orthorhombic CdS$_2$SeZn$_2$(100) slab (space group #44), 8.0 Å film by DFT-PBE -> computed energy gap 1.84 eV
monoclinic NbO$_5$Ta(010) slab (space group #11), 9.6 Å film by DFT-PBEsol -> computed energy gap 2.04 eV
trigonal ordered Cd$_{0.5}$Mg$_{0.5}$Te(11$\bar{2}$0) slab (space group #156), 11.4 Å film by DFT (r2SCAN) -> computed energy gap 2.40 eV
Ta2V (space group Fmmm), (001) surface, 6.6 Å film by DFT-PBEsol -> computed energy gap 0.00 eV
monoclinic ordered Li$_2$Zr$_{0.5}$Ti$_{0.5}$O$_3$ (space group #5) by GW (G0W0@PBE) -> computed energy gap 4.89 eV
Sc3BSn (space group Pm-3m) by HSE03 -> computed energy gap 0.00 eV
monoclinic ordered Al$_{0.25}$Ga$_{0.75}$N(010) slab (space group #8), 6.4 Å film by HSE06@PBE -> computed energy gap 3.18 eV; vs observed: Al0.25Ga0.75N (alloy, P63mc): band gap = 3.95 eV (film, 106 nm, 300 K, spectroscopic ellipsometry)
tetragonal GeHfO$_4$ (space group #119) by HSE06@PBE -> computed energy gap 4.67 eV
orthorhombic NiGe (space group Pnma), (100) surface, 5.4 Å film by DFT-PBEsol -> computed energy gap 0.00 eV
trigonal P$_2$PbSn (space group #156) by PBEsol0 -> computed energy gap 1.77 eV
InGaS2 (space group R3m), sheet, 1 layer by PBE+D3(BJ) -> computed energy gap 1.99 eV
monoclinic GeSi$_8$Sn$_3$ (space group #5) by GLLB-SC -> computed energy gap 0.65 eV